Crystal & Symmetry & Case & Method & Remark & Result & observed \\
\hline
Al2NP & P3m1 & +1% biaxial strain in the (0001) plane & GGA-PBEsol & without LO-TO splitting & highest zone-center phonon frequency 722 cm-1 & - \\
Ti4RhPd & P4/mmm & -3% (001) biaxial strain & PET-OMat-S (machine-learned potential) & - & lowest optical phonon at the zone centre (negative if imaginary) 93.18 cm⁻¹ & - \\
YCu2Si & P6_3/mmc & - & r2SCAN meta-GGA & - & formation energy -0.48 eV/atom & - \\
ZnGeAs2 & Pna21 & - & PET-OMat-S (machine-learned potential) & - & volume 23.6 Å³/atom & ZnGeAs2 (I-42d): volume 22.40 Å³/atom (diffraction) \\
Cu3AsSe4 & P-43m & - & PET-OMat-S (machine-learned potential) & - & Poisson's ratio (Hill average) 0.380; longitudinal speed of sound in a polycrystal 3.979 km/s; transverse speed of sound in a polycrystal 1.749 km/s; elastic Debye temperature 209.4 K & Cu3AsSe4 (I-42m): longitudinal speed of sound 3.5 km/s (298 K, ultrasound), transverse speed of sound 2.1 km/s (298 K, ultrasound); Cu3AsSe4 (sphalerite, F-43m): Debye temperature 169 K \\
ZnFeSe2 & P-4m2 & - & r2SCAN+rVV10 & not the ground state & volume 22.2 Å³/atom & - \\
MgGa2PbN4 & I-42m & - & HSE06 hybrid DFT & - & calculated band gap 1.60 eV & - \\
CaHfZrIr2 & I-4m2 & - & MS1 & - & volume 21.9 Å³/atom & - \\
VNi2 & Cmcm & - & r2SCAN+SOC & - & density of states within about 0.4 eV of the Fermi level 0.791 states/eV per atom; largest spin moment on one atom 0.512 μB; largest orbital moment on one atom, in size 0.002 μB & - \\
Y2O2ClI & P4mm & - & GGA-PBEsol & - & long-wavelength refractive index (mean over directions) 2.134; birefringence (extraordinary less ordinary index) -0.176 & - \\
CuNb2Sb3 & P-4m2 & - & r2SCAN+SOC & - & volume 19.8 Å³/atom & - \\
Cu2NiSiSe4 & Fmm2 & - & SevenNet-0 (machine-learned potential) & - & shear modulus (Hill average) 17.64 GPa; Young's modulus (Hill average) 48.22 GPa; highest zone-centre vibration of the computed cell 347.9 cm⁻¹; Poisson's ratio (Hill average) 0.367; longitudinal speed of sound in a polycrystal 3.974 km/s; transverse speed of sound in a polycrystal 1.822 km/s & - \\
AlPd2Ga & Cmcm & - & AM05 & - & volume 14.2 Å³/atom & - \\
Zr4Ta4HgAu3 & I4mm & - & r2SCAN+D3(BJ)-ATM & - & formation energy -0.28 eV/atom & - \\
Mg3Hf4Zr2N3 & P-1 & - & GGA-PBEsol & - & longitudinal speed of sound in a polycrystal 4.497 km/s; transverse speed of sound in a polycrystal 2.291 km/s; elastic Debye temperature 296.7 K & - \\
H2AlBr5 & P1 & - & HSE06+D3(BJ) & - & calculated band gap 5.54 eV & - \\
TiC & P-6m2 & - & PBEsol+DMFT & - & largest lasting moment of a d shell in the paramagnet 0.000 μB; largest instantaneous moment of a d shell 1.490 μB; mass enhancement of the quasiparticles 1.069 & - \\
Hf2S & P6_3/mmc & - & MACE-MPA-0 (machine-learned potential) & - & volume 19.6 Å³/atom & - \\
NbPt3 & I4/mmm & - & GGA-PBEsol & - & elastic constant C13 226.6 GPa; elastic constant C33 399.1 GPa; elastic constant C44 153.9 GPa; Drude plasma energy (mean over directions) 4.695 eV; Drude plasma energy (in the basal plane) 4.622 eV; Drude plasma energy (along c) 4.836 eV & - \\
YCo4Ga & F-43m & -1% uniaxial strain along [001] & PET-OMat-S (machine-learned potential) & - & energy relative to the unstrained cell 0.204 meV/atom; uniaxial stress, positive in tension -0.490 GPa & - \\
Pt2Al3 & P-3m1 & - & r2SCAN meta-GGA & - & density of states within about 0.2 eV of the Fermi level 0.164 states/eV per atom; Drude plasma energy (mean over directions) 5.539 eV; Drude plasma energy (in the basal plane) 6.067 eV; Drude plasma energy (along c) 4.292 eV; resistivity times mean free path, ρλ (mean over directions) 17.30 10⁻¹⁶ Ω m²; resistivity times mean free path, ρλ (in the basal plane) 14.40 10⁻¹⁶ Ω m² & - \\
chalcopyrite CdSnAs2 & I-42d & - & HSE06 hybrid DFT & - & calculated band gap 0.28 eV & band gap 0.26 eV (chalcopyrite, 0 K) \\
NaZnAsO4 & I-4 & uniaxial ε_[100] = +2%, ε_⊥ = 0 & HSEsol & - & calculated smallest direct gap 5.086 eV & - \\
Ga2Se3 & R-3c & - & r2SCAN meta-GGA & - & calculated band gap 0.00 eV & Ga2Se3 (phase not stated): band gap 1.9 eV \\
Al2Ga2N3As & P3m1 & - & HSE06 hybrid DFT & - & density of states within about 0.2 eV of the Fermi level 0.062 states/eV per atom & - \\
BeHg2ZnTe4 & R3m & - & r2SCAN meta-GGA & - & formation energy -0.29 eV/atom & - \\
CaTiPt2Ge & I-4m2 & - & optPBE-vdW & - & formation energy -0.86 eV/atom & - \\
SrNbNO2 & P4mm & - & r2SCAN meta-GGA & - & volume 14.0 Å³/atom & - \\
Cd2Hg2ZnS5 & R3m & -1.5% biaxial strain in the (0001) plane & GGA-PBEsol & without LO-TO splitting & highest zone-center phonon frequency 327 cm-1 & - \\
SrTi2N3 & Immm & - & TM & - & density of states within about 0.2 eV of the Fermi level 0.349 states/eV per atom & - \\
TaWN2 & Cmc2_1 & - & PET-OMAD-S (machine-learned potential) & - & volume 10.4 Å³/atom & - \\
Ag6P2O6SeS & R3 & - & r2SCAN meta-GGA & - & density 5.623 g/cm³; mean distance to the nearest neighbour 1.900 Å; lattice constant a 8.720 Å; lattice constant c 12.32 Å; mean distance from the P site to its first shell of neighbours 2.238 Å & - \\